SevenNet-0 (machine-learned potential) run on BaIrGa2 in Cmcm (remark: doubtful: it relaxed to a cell whose proportions differ from the given one's by over 8%) finished: energy of formation = -0.56 eV/atom
GFN1-xTB (tight binding) run on Pb4CdTe5 in C2/m, under 3 GPa finished: volume = 28.9 Å³/atom
PBEsol+SOC run on BaGe2 in P6/mmm finished: volume = 27.4 Å³/atom; vs measured: BaGe2 (I41/amd): volume = 27.76 Å³/atom (diffraction)
DFT-r2SCAN run on PbSbSe2I in C2/m, under 1.5 GPa finished: volume = 31.7 Å³/atom